| crystal | symmetry | case | functional | remark | result | lab value |
|---|---|---|---|---|---|---|
| Mn$_{3}$Fe$_{2}$NiAl$_{6}$ | No. 65 | - | hybrid DFT (HSE06) | doubtful: it relaxed to a cell whose proportions differ from the given one's by over 8% | calculated band gap 0.00 eV | - |
| In$_{5}$GaAs$_{2}$Sb$_{4}$ | No. 8 | - | vdW-DF3-opt1 | - | V/N 31.6 Å^3/atom | - |
| MnFeCoSi | F-43m | - | vdW-DF-cx | - | enthalpy of formation -0.42 eV atom⁻¹ | - |
| BaYPd$_{2}$Ga$_{2}$ | No. 164 | - | rev-vdW-DF2 | - | electronic DOS in a window of about ±0.2 eV centered on the Fermi energy 0.726 states/eV per atom | - |
| LuBiO$_{4}$ | No. 15 | - | DFT-PBEsol | - | lowest zone-centre optic mode frequency (negative when imaginary) 85.83 cm^-1 | - |
| MgGaTlSe$_{2}$Te$_{2}$ | No. 5 | - | PET-MAD-S 1.6 (machine-learned potential) | - | VRH shear modulus G 16.30 GPa; polycrystalline Young's modulus (Hill) 41.35 GPa; ν$_{VRH}$ 0.269; longitudinal wave velocity of the polycrystalline aggregate 3.063 km s⁻¹; polycrystalline shear wave velocity 1.723 km s⁻¹; elastic Debye temperature θ$_{D}$ 182.2 K | - |
| SrMgGaGe2 | I-4m2 | - | PET-MAD-S 1.6 (machine-learned potential) | without LO-TO splitting | highest-frequency Γ mode without LO–TO splitting 264 cm^-1 | - |
| Zn$_{3}$Al | No. 187 | - | SCAN | - | electronic DOS in a window of about ±0.2 eV centered on the Fermi energy 0.353 states/eV per atom | - |
| ZrRh2Pd | P4/mmm | - | hybrid DFT (HSE06) | - | bulk modulus K 219 GPa | - |
| Tl$_{2}$CdZnF$_{6}$ | No. 123 | -1.2% biaxial strain in the (001) plane | DD-RSH-CAM+SOC | - | calculated band gap 6.44 eV | - |
| Ti$_{4}$N$_{2}$PSe | No. 187 | - | MACE-MPA-0 (machine-learned potential) | - | bulk modulus K 195 GPa | - |
| Cr$_{3}$B$_{4}$ | No. 71 | - | DFT (r2SCAN) | - | V/N 7.8 Å^3/atom | volume = 8.20 Å³/atom (diffraction) |